Relaxed structures from a DFT study of Gd on Al's site in MgAl2O4 (Fd-3m)

They can include metastable forms and reference structures, such as a clean host or a free molecule. Learned potentials proposed many of the starting structures, and made any amorphous part.

A periodic cell (Al23GdMg12O48), relaxed in r2SCAN with forces of up to 0.22 eV/Å left:
84
Lattice="-8.0847 -4.0424 4.0424 -4.0424 4.0424 8.0847 -4.0424 8.0847 -4.0424" pbc="T T T"
Al -3.981 6.148 -1.928
O -5.922 6.159 -1.929
O -9.932 3.971 -0.129
O -5.983 7.958 -0.111
Al -2.021 2.022 0.002
Al -8.036 4.041 -0.048
O -7.955 5.911 0.041
Al -6.061 6.063 -0.002
O -4.167 6.213 -0.043
O -3.927 1.903 0.116
O -6.139 4.169 0.108
Mg -7.078 1.01 1.014
Mg -11.162 4.977 0.962
Mg -7.072 9.107 0.971
O -7.954 4.109 1.847
O -3.933 0.099 1.914
O -2.135 1.909 1.915
Al -8.142 5.976 1.925
O -6.202 5.965 1.928
O -8.286 7.876 1.855
Al -2.024 -0.002 2.023
O -10.15 1.978 1.974
Al -4.04 2.018 2.019
Al -6.056 4.043 2.015
Al -10.022 0.064 2.101
O -5.944 2.131 2.125
O -4.147 3.937 2.127
O -10.057 6.104 2.067
O -8.151 -0.111 2.171
O -12.253 3.973 2.192
Mg -5.056 -1.013 3.037
Mg -5.011 7.06 3.03
Mg -9.045 3.105 3.079
O -8.291 5.885 3.832
O -10.269 7.876 3.837
O -8.206 -1.938 3.918
O -4.153 2.137 3.921
O -5.943 3.924 3.929
O -9.954 -0.112 3.972
Al -8.082 -0.001 4.041
Al -6.059 2.016 4.039
Al -4.034 4.041 4.035
Al -10.198 5.977 3.982
Gd -8.08 8.081 4.043
O -6.212 0.107 4.112
Al -12.171 4.041 4.088
O -7.959 1.936 4.164
O -10.276 4.109 4.169
O -12.083 5.912 4.169
O -5.893 8.291 4.247
O -7.874 10.277 4.251
Mg -11.109 1.01 5.046
Mg -7.064 5.008 5.06
Mg -11.153 9.107 5.052
O -8.012 0.108 5.912
O -3.929 4.156 5.944
O -10.195 5.966 5.921
Al -6.139 -0.065 5.985
O -6.156 1.881 5.968
O -12.016 4.168 5.984
Al -8.085 2.017 6.064
Al -10.109 4.042 6.067
Al -12.124 6.062 6.063
O -12.235 7.956 6.14
O -9.998 2.131 6.18
O -8.195 3.925 6.181
O -14.053 6.159 6.202
O -5.967 6.2 6.157
O -7.876 8.292 6.232
Mg -9.087 -1.012 7.068
Mg -5.058 3.069 7.066
Mg -9.094 7.06 7.113
O -8.202 2.137 7.97
O -9.996 3.939 7.976
O -12.167 6.214 7.956
Al -10.105 2.02 8.084
Al -8.088 4.041 8.091
Al -14.053 6.146 8.142
O -10.21 0.1 8.191
O -12.007 1.902 8.197
O -6.179 4.155 8.194
O -10.209 1.909 9.987
Al -10.1 -0.002 10.099
Al -12.123 2.022 10.103

A periodic cell (Al23GdMg12O48, charge +2), relaxed in r2SCAN with forces of up to 0.39 eV/Å left:
84
Lattice="-8.0847 -4.0424 4.0424 -4.0424 4.0424 8.0847 -4.0424 8.0847 -4.0424" pbc="T T T"
O -5.872 6.102 -1.951
Al -6.049 8.051 -2.025
Al -3.953 6.179 -1.916
O -3.814 4.232 -1.695
O -9.959 4.02 -0.114
O -5.947 7.907 -0.134
Al -8.07 4.043 -0.012
Al -6.035 6.008 -0.004
O -4.125 6.211 -0.043
Al -2.01 1.987 0.067
O -6.186 4.108 0.105
O -7.931 5.974 0.146
O -3.901 1.877 0.162
Mg -6.891 9.204 0.892
Mg -7.109 1.016 1.01
Mg -11.114 5.076 0.993
O -10.134 1.816 1.823
O -3.914 0.052 1.925
O -7.968 4.068 1.878
O -6.119 5.815 1.905
O -2.124 1.862 1.964
Al -6.043 3.957 2.021
Al -7.994 5.92 2.035
O -8.235 -0.091 2.147
Al -4.03 1.969 2.057
O -5.943 2.074 2.147
O -9.909 6.268 2.051
O -4.144 3.881 2.153
O -12.196 3.971 2.17
Al -10.082 0.025 2.333
O -7.452 7.987 2.323
Mg -4.932 6.962 2.85
Mg -9.076 3.009 3.03
Mg -5.05 -1.017 3.07
O -6.376 8.166 3.397
O -10.44 7.891 3.816
O -8.205 -1.913 3.92
O -8.282 5.932 3.863
Al -8.09 0.001 4.048
O -4.155 2.1 3.962
O -5.945 3.889 3.951
Al -10.209 5.948 3.956
O -9.953 -0.133 4.089
Al -6.05 2.002 4.064
Al -12.153 4.041 4.07
Al -4.048 4.042 4.051
O -10.253 4.113 4.114
O -12.084 5.911 4.129
O -6.189 0.09 4.194
O -7.961 1.914 4.164
O -7.901 10.241 4.24
Gd -8.411 8.09 4.363
Mg -11.137 0.988 5.104
Mg -7.05 5.015 5.056
Mg -11.253 9.184 5.073
O -8.132 0.132 5.91
O -11.991 4.217 5.949
O -3.948 4.195 5.948
O -10.178 6.022 5.875
Al -6.376 -0.029 6.04
O -6.158 1.829 6.003
Al -12.122 6.116 6.039
Al -8.15 2.055 6.055
Al -10.1 4.076 6.052
O -14.033 6.309 6.124
O -10.047 2.18 6.169
O -8.196 3.943 6.169
O -5.998 6.252 6.161
O -12.232 8.016 6.188
Mg -9.142 -0.99 7.098
Mg -5.055 3.072 7.05
Mg -9.112 6.984 7.207
O -8.245 2.166 7.945
O -12.273 6.152 7.935
O -10.008 3.99 7.959
Al -14.159 6.215 7.998
Al -10.14 2.072 8.076
Al -8.094 4.043 8.096
O -10.234 0.159 8.188
O -12.044 1.942 8.199
O -6.167 4.141 8.199
O -10.228 1.969 9.988
Al -10.104 0.085 10.087
Al -12.146 2.039 10.095

A periodic cell (Al23GdMg12O48, charge -2), relaxed in r2SCAN with forces of up to 0.24 eV/Å left:
84
Lattice="-8.0847 -4.0424 4.0424 -4.0424 4.0424 8.0847 -4.0424 8.0847 -4.0424" pbc="T T T"
Al -6.078 8.082 -1.995
O -5.931 6.194 -1.901
Al -3.944 6.183 -1.899
O -3.763 4.348 -1.79
O -9.882 4.002 -0.158
Al -7.991 4.039 -0.095
O -6.025 7.973 -0.079
Al -2.007 2.014 0.003
O -7.941 5.891 0.008
Al -6.061 6.06 -0.004
O -4.184 6.233 -0.012
O -3.924 1.908 0.111
O -6.099 4.148 0.07
Mg -11.194 4.893 0.93
Mg -7.087 1.016 1.008
Mg -7.12 9.091 1.07
O -7.926 4.077 1.792
O -8.353 7.783 1.796
O -3.943 0.108 1.909
O -2.14 1.909 1.918
Al -8.179 5.941 1.893
O -6.193 5.928 1.891
O -10.087 2.043 2.037
Al -4.039 2.02 2.019
Al -6.046 4.042 1.99
O -10.124 6.046 2.001
Al -10.007 0.101 2.116
O -5.939 2.131 2.123
O -4.138 3.931 2.131
O -8.127 -0.116 2.187
O -12.282 4.002 2.242
Mg -5.051 -1.017 3.045
Mg -9.012 3.194 3.112
Mg -5.119 7.071 3.083
O -8.396 5.764 3.727
O -10.327 7.784 3.771
O -8.188 -1.945 3.935
O -4.156 2.134 3.93
O -5.956 3.939 3.925
Al -10.23 5.942 3.945
O -9.936 -0.116 3.996
Al -8.08 -0.001 4.043
Al -6.071 2.028 4.039
Al -4.045 4.043 4.046
Gd -8.075 8.062 4.049
O -6.224 0.117 4.092
Al -12.218 4.04 4.133
O -7.972 1.945 4.151
O -10.331 4.077 4.198
O -12.116 5.891 4.183
O -7.781 10.377 4.344
Mg -11.116 1.016 5.037
Mg -7.094 5.123 5.03
Mg -11.054 9.091 5.004
O -8.032 0.117 5.899
O -6.192 1.897 5.931
O -10.233 5.928 5.931
Al -6.152 -0.101 5.972
O -12.054 4.148 6.026
O -3.923 4.143 5.957
Al -14.119 8.082 6.046
Al -8.084 2.028 6.053
Al -10.134 4.042 6.078
Al -12.127 6.06 6.062
O -12.203 7.973 6.099
O -10 2.131 6.185
O -8.199 3.938 6.168
O -14.024 6.194 6.194
O -5.919 6.183 6.204
Mg -9.04 7.072 7.004
Mg -9.079 -1.017 7.072
Mg -5.028 2.972 7.095
O -12.136 6.232 7.939
O -8.193 2.134 7.968
O -9.992 3.931 7.986
Al -10.104 2.02 8.084
Al -8.077 4.043 8.078
O -10.215 0.108 8.181
O -12.012 1.908 8.2
O -6.166 4.143 8.201
Al -14.024 6.182 8.18
O -13.914 4.346 8.361
O -10.205 1.909 9.983
Al -12.119 2.014 10.117

A periodic cell (Al23GdMg12O48, charge -1, atomic moments summing to 0.6 μB), relaxed in r2SCAN with forces of up to 0.20 eV/Å left:
84
Lattice="-8.0847 -4.0424 4.0424 -4.0424 4.0424 8.0847 -4.0424 8.0847 -4.0424" pbc="T T T"
Al -6.073 8.072 -2.009
O -5.925 6.164 -1.92
Al -3.954 6.162 -1.916
O -9.889 3.99 -0.148
Al -8.007 4.047 -0.08
O -6.009 7.957 -0.097
Al -2.009 2.007 0.002
O -7.946 5.903 0.026
Al -6.063 6.06 -0.003
O -4.179 6.217 -0.029
O -3.922 1.899 0.115
O -6.117 4.164 0.093
Mg -11.183 4.916 0.937
Mg -7.091 1.009 1.011
Mg -7.094 9.107 0.989
O -7.941 4.096 1.811
O -8.291 7.838 1.844
O -3.939 0.1 1.911
O -2.139 1.903 1.919
Al -8.172 5.959 1.913
O -6.201 5.955 1.915
O -10.109 1.992 2.03
Al -4.041 2.017 2.018
Al -6.054 4.047 2.005
O -10.103 6.085 2.007
Al -10.025 0.063 2.092
O -5.944 2.132 2.118
O -4.144 3.935 2.127
O -8.142 -0.124 2.176
O -12.27 3.982 2.226
Mg -5.059 -1.018 3.042
Mg -9.028 3.161 3.1
Mg -5.06 7.064 3.073
O -8.39 5.813 3.762
O -10.31 7.794 3.821
O -8.197 -1.95 3.929
O -4.162 2.136 3.921
O -5.954 3.938 3.923
Al -10.226 5.949 3.944
O -9.953 -0.121 3.977
Al -8.084 -0.004 4.04
Al -6.075 2.027 4.035
Al -4.045 4.039 4.043
Gd -8.087 8.078 4.037
O -6.216 0.114 4.103
Al -12.204 4.03 4.117
O -7.972 1.942 4.15
O -10.322 4.089 4.185
O -12.11 5.886 4.178
O -7.777 10.347 4.318
Mg -11.11 1.011 5.039
Mg -7.089 5.094 5.019
Mg -11.11 9.1 5.006
O -8.025 0.117 5.904
O -6.185 1.899 5.933
O -10.205 5.956 5.922
Al -6.142 -0.071 5.989
Al -8.085 2.031 6.047
O -3.929 4.132 5.956
O -12.035 4.158 6.013
Al -10.121 4.046 6.071
Al -12.126 6.061 6.061
O -12.217 7.963 6.109
Al -14.132 8.074 6.05
O -10.002 2.134 6.181
O -8.197 3.945 6.167
O -14.048 6.165 6.2
O -5.94 6.178 6.189
O -7.877 8.325 6.234
Mg -9.078 -1.017 7.068
Mg -5.036 2.982 7.103
Mg -9.074 7.056 7.092
O -12.141 6.235 7.944
O -8.202 2.137 7.96
O -9.996 3.936 7.98
Al -10.106 2.017 8.082
Al -8.081 4.039 8.079
O -10.214 0.099 8.184
O -12.01 1.899 8.204
O -6.172 4.138 8.2
Al -14.025 6.173 8.177
O -13.945 4.328 8.301
O -10.208 1.901 9.984
Al -12.125 2.004 10.116

A periodic cell (Al23GdMg12O48, charge +1, atomic moments summing to 0.9 μB), relaxed in r2SCAN with forces of up to 0.17 eV/Å left:
84
Lattice="-8.0847 -4.0424 4.0424 -4.0424 4.0424 8.0847 -4.0424 8.0847 -4.0424" pbc="T T T"
O -5.916 6.157 -1.932
Al -3.983 6.161 -1.929
O -9.936 3.974 -0.131
O -5.982 7.953 -0.111
Al -2.023 2.02 0.003
Al -8.041 4.039 -0.046
O -7.958 5.915 0.042
Al -6.063 6.061 -0.003
O -4.167 6.206 -0.046
O -3.926 1.901 0.114
O -6.144 4.168 0.107
Mg -7.067 1.009 1.012
Mg -11.166 4.989 0.958
Mg -7.064 9.118 0.963
O -7.956 4.103 1.848
O -3.932 0.099 1.909
O -2.138 1.905 1.914
Al -8.143 5.96 1.925
O -6.21 5.962 1.926
O -8.29 7.873 1.854
Al -2.029 -0.001 2.018
O -10.157 1.972 1.968
Al -4.042 2.017 2.018
Al -6.054 4.037 2.019
Al -10.015 0.065 2.11
O -5.945 2.13 2.123
O -4.151 3.936 2.128
O -10.054 6.105 2.07
O -8.15 -0.109 2.163
O -12.254 3.975 2.188
Mg -5.056 -1.016 3.022
Mg -5.008 7.044 3.019
Mg -9.044 3.089 3.079
O -8.289 5.891 3.834
O -10.271 7.873 3.834
O -8.21 -1.932 3.913
O -4.157 2.134 3.923
O -5.946 3.921 3.931
O -9.96 -0.108 3.975
Al -8.083 -0.004 4.04
Al -6.06 2.015 4.033
Al -4.036 4.039 4.034
Al -10.198 5.959 3.981
Gd -8.087 8.08 4.04
O -6.207 0.101 4.105
Al -12.17 4.038 4.083
O -7.958 1.924 4.165
O -10.275 4.103 4.168
O -12.082 5.915 4.167
O -5.901 8.289 4.244
O -7.88 10.271 4.246
Mg -11.111 1.009 5.058
Mg -7.06 5.006 5.064
Mg -11.162 9.119 5.061
O -8.019 0.102 5.917
O -3.933 4.156 5.944
O -10.196 5.963 5.914
Al -6.153 -0.072 5.969
O -6.154 1.864 5.968
O -12.017 4.168 5.98
Al -8.09 2.015 6.064
Al -10.105 4.037 6.07
Al -12.126 6.06 6.062
O -12.236 7.952 6.142
O -10 2.131 6.179
O -8.193 3.921 6.178
O -14.056 6.158 6.208
O -5.971 6.213 6.152
O -7.879 8.29 6.226
Mg -9.101 -1.016 7.068
Mg -5.067 3.071 7.057
Mg -9.104 7.045 7.117
O -8.2 2.134 7.967
O -9.996 3.935 7.973
O -12.172 6.206 7.956
Al -10.105 2.017 8.082
Al -8.09 4.039 8.088
Al -14.056 6.16 8.141
O -10.215 0.098 8.192
O -12.01 1.902 8.196
O -6.18 4.157 8.191
O -10.211 1.905 9.985
Al -10.106 -0.001 10.094
Al -12.121 2.019 10.099

A periodic cell (Al23GdMg12O48, charge -2, atomic moments summing to 1.2 μB), relaxed in r2SCAN with forces of up to 0.46 eV/Å left:
84
Lattice="-8.0847 -4.0424 4.0424 -4.0424 4.0424 8.0847 -4.0424 8.0847 -4.0424" pbc="T T T"
O -5.932 6.17 -1.957
Al -3.946 6.178 -1.939
O -3.723 4.386 -1.748
O -9.928 3.989 -0.162
Al -8.003 4.026 -0.118
Al -6.061 6.025 -0.055
O -6.04 7.954 -0.126
Al -2.001 2.04 0.006
O -6.101 4.118 -0.005
O -7.957 5.893 -0.011
O -4.206 6.237 -0.049
O -3.916 1.913 0.123
Mg -7.11 1.039 0.988
Mg -11.171 4.943 0.953
Mg -7.109 9.076 1.019
O -7.91 4.054 1.734
O -6.18 5.898 1.813
O -3.942 0.108 1.901
O -2.137 1.91 1.916
Al -6.042 4.027 1.95
Al -8.145 5.935 1.887
O -8.278 7.816 1.9
Al -2.039 -0.009 2.02
Al -4.039 2.025 2.013
O -10.089 2.125 2.035
O -10.122 6.118 2.003
Al -10.139 8.013 1.985
O -5.934 2.125 2.117
O -4.138 3.936 2.119
O -8.093 -0.081 2.225
Al -9.961 0.174 2.163
O -12.285 3.989 2.195
Mg -5.063 -1.003 3.034
Mg -8.976 3.289 3.147
Mg -5.186 7.015 3.127
O -8.463 5.584 3.661
O -10.224 7.816 3.847
O -8.174 -1.925 3.95
O -4.148 2.141 3.93
O -5.954 3.934 3.922
O -9.898 -0.081 4.031
Al -4.056 4.059 4.036
Al -10.236 5.935 3.979
Al -8.042 0.013 4.081
O -6.181 0.135 4.137
Al -6.056 2.043 4.051
Al -12.242 4.026 4.119
O -7.945 1.968 4.178
O -10.39 4.054 4.214
O -12.135 5.893 4.167
Gd -7.949 7.855 4.178
O -7.849 10.237 4.275
Mg -11.136 1.039 5.013
Mg -7.096 5.169 5.027
Mg -11.105 9.076 5.015
O -7.987 0.135 5.943
O -10.31 5.898 5.944
O -6.138 1.892 5.985
O -12.129 4.118 6.022
O -3.928 4.158 5.954
Al -8.073 2.043 6.068
Al -10.174 4.027 6.081
Al -12.178 6.026 6.063
O -12.25 7.955 6.084
O -10.007 2.125 6.19
O -8.202 3.934 6.17
O -14.081 6.17 6.193
O -5.893 6.223 6.23
Mg -8.996 7.015 6.937
Mg -9.09 -1.003 7.06
Mg -5.025 3.035 7.099
O -12.172 6.237 7.917
O -8.193 2.141 7.976
O -10.004 3.937 7.985
Al -10.11 2.025 8.084
Al -8.087 4.059 8.067
O -10.222 0.108 8.182
O -12.001 1.913 8.208
O -6.17 4.159 8.195
Al -14.062 6.178 8.179
O -13.871 4.385 8.401
O -10.207 1.91 9.986
Al -10.104 -0.009 10.085
Al -12.117 2.04 10.123

A periodic cell (Al51GdMg26O104), relaxed in r2SCAN:
182
Lattice="12.1271 4.0424 0 4.0424 0 12.1271 0 -12.1271 4.0424" pbc="T T T"
Mg 9.084 1.009 1.014
O 4.153 0.049 1.847
O 1.909 -2.117 1.923
O 9.986 -2.126 1.913
O 12.232 0.135 1.933
Al 2.021 -4.027 2.032
Al 8.083 -2.017 2.019
Al 6.061 -0.008 2.016
Al 12.12 2.031 2.037
O 3.935 -4.141 2.134
O 6.179 -1.915 2.132
O 7.969 -0.106 2.135
O 10.197 2.127 2.135
Mg 7.084 -5.043 3.036
Mg 3.033 -0.994 3.038
Mg 11.106 -0.999 3.024
O 6.186 -8.206 3.936
O 11.995 -5.956 3.905
O 3.927 -5.94 3.93
O 10.193 -4.151 3.903
O 2.133 -4.147 3.94
O 7.974 -1.914 3.93
O 6.175 -0.118 3.928
O 11.987 2.117 3.944
Al 8.092 -8.09 4.041
Al 2.013 -6.061 4.03
Al 10.096 -6.066 4.028
Al 4.043 -4.032 4.042
Al 12.089 -4.028 3.994
Al 6.066 -2.023 4.042
Al 8.08 -0.008 4.048
Al 10.086 2.007 4.044
O 4.154 -10.281 4.091
O 1.85 -7.973 4.085
O 9.998 -7.978 4.148
O 12.231 -2.108 4.139
O 8.19 -6.177 4.15
O 5.954 -3.933 4.154
O 4.154 -2.122 4.152
O 1.842 0.05 4.158
O 9.985 0.102 4.155
O 8.187 1.898 4.166
Mg 0.95 -11.176 4.993
Mg 5.063 -7.064 5.008
Mg 9.108 -3.022 5.041
Mg 13.133 1.017 5.048
Mg 5.062 0.967 5.067
O 3.835 -8.292 5.897
O 8.197 -7.969 5.946
O 10.002 -6.174 5.94
O 4.162 -3.924 5.948
O 12.176 -3.93 5.883
O 5.955 -2.123 5.95
Al 3.975 -10.2 5.97
O 5.922 -10.212 5.961
Al 1.927 -8.151 5.965
O 1.918 -6.205 5.953
Al 12.123 -2.018 6.049
O 8.187 0.107 5.958
O 9.994 1.901 5.959
O 2.059 -10.066 6.103
Al 10.097 -8.088 6.063
Al 8.097 -6.056 6.061
O 7.987 -4.146 6.145
Al 6.076 -4.033 6.063
Al 4.042 -2.021 6.064
Al 10.106 0 6.064
Al 8.089 2.018 6.079
Al 14.136 4.033 6.064
O 11.991 -8.205 6.184
O 6.171 -5.958 6.202
O 2.129 -1.92 6.177
O 10.218 -1.901 6.168
O 3.923 -0.118 6.179
O 12.025 -0.107 6.169
Mg 7.117 -9.105 7.066
Mg 11.126 -5.056 7.066
Mg 3.023 -5.01 7.061
Mg 7.079 -1.017 7.078
O 3.833 -10.275 7.878
O 1.854 -8.292 7.875
Al 1.924 -10.199 8.02
O 10.181 -8.214 7.982
O 8.04 -5.893 7.969
O 6.243 -4.093 7.969
O 3.931 -1.92 7.975
O 12.025 -1.898 7.962
O 10.227 -0.102 7.972
Gd 4.043 -8.086 8.085
Al 12.077 -8.118 8.108
Al 6.161 -5.97 8.15
Al 8.135 -4.009 8.061
Al 10.125 -2.007 8.083
Al 4.041 -0.01 8.086
Al 12.132 0.008 8.079
Al 14.146 2.024 8.085
O 12.171 -6.234 8.2
O 10.031 -3.913 8.188
O 8.225 -2.117 8.183
O 5.952 0.104 8.188
O 14.038 0.118 8.199
O 12.238 1.913 8.196
O 6.231 -7.877 8.295
O 4.252 -5.896 8.291
Mg 9.085 -7.072 9.103
Mg 5.052 -3.048 9.088
Mg 13.095 -3.022 9.103
Mg 9.106 0.999 9.103
O 12.225 -7.981 10.025
O 14.041 -6.169 9.968
O 8.221 -3.922 9.985
O 10.015 -2.127 9.992
O 4.149 0.099 9.993
O 12.244 0.105 9.992
O 14.033 1.915 9.995
O 6.026 -6.103 10.067
Al 12.115 -6.071 10.108
Al 10.115 -4.04 10.106
Al 8.092 -2.03 10.09
Al 6.063 -0.016 10.095
Al 14.152 0.008 10.111
Al 12.129 2.017 10.107
O 6.166 -9.965 10.217
Al 6.158 -8.018 10.205
Al 4.111 -5.97 10.2
O 10.209 -5.954 10.229
O 12.015 -4.158 10.223
O 6.175 -1.925 10.204
O 14.291 -1.916 10.209
O 7.98 -0.135 10.194
O 10.227 2.126 10.214
O 8.036 -8.197 10.287
O 4.25 -7.877 10.273
O 3.933 -4.091 10.279
Mg 11.104 -9.105 11.128
Mg 11.128 -1.01 11.113
Mg 15.153 3.025 11.111
Mg 3.021 -9.106 11.162
Mg 7.136 -4.993 11.177
O 7.981 -10.019 12.031
O 14.257 -8.194 12.015
O 12.022 -5.95 12.019
O 10.214 -4.149 12.022
O 7.981 -1.936 11.996
O 6.175 -0.131 11.996
O 14.236 -0.103 12.021
O 12.016 2.128 12.022
Al 6.071 -10.108 12.14
O 6.235 -8.196 12.086
Al 10.115 -6.061 12.142
O 3.931 -5.889 12.079
Al 12.12 -4.038 12.128
Al 6.064 -2.021 12.127
Al 14.149 -2.011 12.134
Al 8.1 -0.041 12.087
Al 10.106 2.011 12.12
O 4.157 -10.229 12.24
Al 8.123 -8.099 12.176
Al 4.028 -4.001 12.167
O 14.026 -3.922 12.234
O 12.239 -2.128 12.232
O 10.019 0.103 12.233
O 10.018 -7.976 12.267
O 8.217 -6.172 12.265
O 5.953 -3.911 12.259
O 4.147 -2.106 12.258
Mg 5.056 -7.068 13.133
Mg 13.128 -7.084 13.134
Mg 9.102 -3.025 13.144
O 5.95 -10.231 14.044
O 12.229 -3.927 14.032
Al 4.035 -10.113 14.14
O 8.216 -7.976 14.072
O 10.009 -6.17 14.057
Al 14.133 -4.044 14.132
O 3.911 -8.194 14.225
Al 10.121 -8.084 14.165
Al 8.093 -6.057 14.158
O 14.245 -5.957 14.24
O 12.025 -8.2 14.264
O 6.177 -5.939 14.254
Mg 7.071 -9.102 15.164

A periodic cell (Al51GdMg26O104, charge -1, atomic moments summing to 0.6 μB), relaxed in r2SCAN with forces of up to 0.30 eV/Å left:
182
Lattice="12.1271 4.0424 0 4.0424 0 12.1271 0 -12.1271 4.0424" pbc="T T T"
Mg 9.07 1.014 1.022
O 4.154 0.028 1.825
O 1.91 -2.111 1.927
O 9.98 -2.128 1.915
O 12.23 0.144 1.939
Al 2.023 -4.021 2.035
Al 8.08 -2.018 2.024
Al 6.056 -0.007 2.013
Al 12.118 2.034 2.043
O 3.938 -4.14 2.139
O 6.178 -1.916 2.137
O 7.964 -0.109 2.139
O 10.192 2.122 2.137
Mg 7.083 -5.04 3.045
Mg 3.032 -0.98 3.043
Mg 11.096 -0.991 3.016
O 6.186 -8.205 3.937
O 11.984 -5.96 3.892
O 3.928 -5.944 3.933
O 10.187 -4.154 3.894
O 2.132 -4.145 3.933
O 7.967 -1.91 3.935
O 6.158 -0.113 3.932
O 11.971 2.107 3.949
Al 8.087 -8.093 4.047
Al 2.005 -6.063 4.024
Al 10.093 -6.069 4.026
Al 12.084 -4.027 3.986
Al 6.057 -2.017 4.047
Al 10.071 2.003 4.044
O 4.158 -10.299 4.073
O 1.839 -7.971 4.069
O 9.995 -7.984 4.148
O 8.191 -6.183 4.148
Al 4.041 -4.038 4.054
O 12.215 -2.106 4.118
Al 8.063 -0.002 4.053
O 5.951 -3.928 4.155
O 4.146 -2.128 4.154
O 1.807 0.023 4.161
O 9.973 0.102 4.154
O 8.177 1.9 4.17
Mg 0.925 -11.199 4.971
Mg 5.058 -7.069 5.03
Mg 9.116 -3.015 5.034
Mg 5.039 1.045 5.035
Mg 13.138 1.016 5.048
O 5.923 -10.228 5.942
O 3.825 -8.322 5.875
O 1.894 -6.197 5.921
O 10.002 -6.178 5.938
O 12.161 -3.926 5.866
Al 3.95 -10.212 5.958
O 2.025 -10.081 6.048
Al 1.922 -8.161 5.963
O 8.19 -7.976 5.951
O 4.156 -3.931 5.961
O 5.952 -2.123 5.95
Al 12.124 -2.017 6.036
O 8.19 0.104 5.963
O 9.991 1.897 5.961
Al 10.086 -8.092 6.068
Al 8.096 -6.053 6.062
O 7.998 -4.138 6.131
Al 6.078 -4.033 6.067
Al 4.042 -2.021 6.064
Al 10.106 0 6.064
Al 8.088 2.018 6.092
Al 14.133 4.033 6.061
O 11.977 -8.212 6.189
O 6.184 -5.944 6.199
O 2.131 -1.919 6.177
O 10.221 -1.896 6.166
O 3.928 -0.11 6.166
O 12.022 -0.104 6.163
Mg 7.066 -9.094 7.095
Mg 3.045 -5.086 7.092
Mg 11.138 -5.059 7.063
Mg 7.073 -1.016 7.078
O 3.746 -10.332 7.823
O 1.808 -8.366 7.851
Al 1.897 -10.222 7.988
O 10.164 -8.223 7.988
O 8.068 -5.866 7.964
O 6.276 -4.066 7.967
Al 8.154 -3.994 8.049
O 3.938 -1.914 7.974
O 12.035 -1.9 7.957
O 10.239 -0.101 7.972
Gd 4.048 -8.081 8.089
Al 12.057 -8.133 8.121
Al 10.141 -2.002 8.083
Al 4.043 -0.004 8.073
Al 12.149 0.002 8.074
Al 14.155 2.017 8.08
O 12.141 -6.261 8.205
Al 6.184 -5.948 8.182
O 10.047 -3.903 8.182
O 8.241 -2.106 8.178
O 5.951 0.103 8.194
O 14.053 0.113 8.195
O 12.244 1.91 8.192
O 6.28 -7.803 8.32
O 4.335 -5.838 8.345
Mg 9.073 -7.068 9.107
Mg 5.052 -3.063 9.084
Mg 13.146 -3.033 9.075
Mg 9.116 0.991 9.11
O 12.213 -7.988 10.038
O 14.027 -6.182 9.971
O 8.234 -3.914 9.981
O 10.02 -2.122 9.99
O 4.146 0.098 9.988
O 12.247 0.109 9.988
O 14.033 1.916 9.991
O 6.059 -6.087 10.123
Al 12.114 -6.074 10.107
Al 10.125 -4.035 10.101
Al 8.093 -2.033 10.084
Al 6.061 -0.022 10.092
Al 14.155 0.007 10.114
Al 12.131 2.018 10.103
O 6.19 -9.973 10.249
Al 6.161 -8.007 10.206
Al 4.135 -5.958 10.21
O 10.209 -5.949 10.231
O 12.022 -4.151 10.217
O 6.175 -1.931 10.2
O 14.288 -1.899 10.228
O 7.981 -0.143 10.188
O 10.231 2.127 10.213
O 8.05 -8.201 10.305
O 4.258 -7.847 10.298
O 3.93 -4.071 10.302
Mg 3.026 -9.1 11.141
Mg 11.096 -9.112 11.136
Mg 11.142 -1.014 11.106
Mg 15.152 3.021 11.107
Mg 7.16 -4.97 11.199
O 14.26 -8.199 12.014
O 12.02 -5.945 12.022
O 10.217 -4.143 12.021
O 7.982 -1.946 11.988
O 6.172 -0.141 11.986
O 14.229 -0.092 12.034
O 12.018 2.128 12.015
Al 6.079 -10.107 12.146
O 7.996 -10.021 12.051
O 6.246 -8.199 12.101
Al 10.118 -6.058 12.143
O 3.926 -5.871 12.096
Al 12.123 -4.034 12.122
Al 6.064 -2.021 12.127
Al 14.148 -2.005 12.135
Al 8.104 -0.052 12.078
Al 10.106 2.005 12.12
O 4.156 -10.226 12.238
Al 8.127 -8.1 12.185
Al 4.023 -3.99 12.176
O 14.025 -3.923 12.233
O 12.236 -2.129 12.239
O 10.024 0.092 12.22
O 10.024 -7.973 12.277
O 8.227 -6.167 12.278
O 5.955 -3.901 12.268
O 4.146 -2.095 12.266
Mg 5.056 -7.065 13.126
Mg 13.128 -7.087 13.125
Mg 9.102 -3.022 13.148
O 5.948 -10.235 14.047
O 12.224 -3.929 14.031
Al 4.031 -10.113 14.131
O 8.222 -7.974 14.081
O 10.015 -6.167 14.063
Al 14.128 -4.046 14.127
O 3.905 -8.195 14.217
Al 10.126 -8.082 14.17
Al 8.095 -6.056 14.166
O 14.239 -5.96 14.235
O 12.03 -8.198 14.266
O 6.178 -5.935 14.25
Mg 7.07 -9.105 15.17
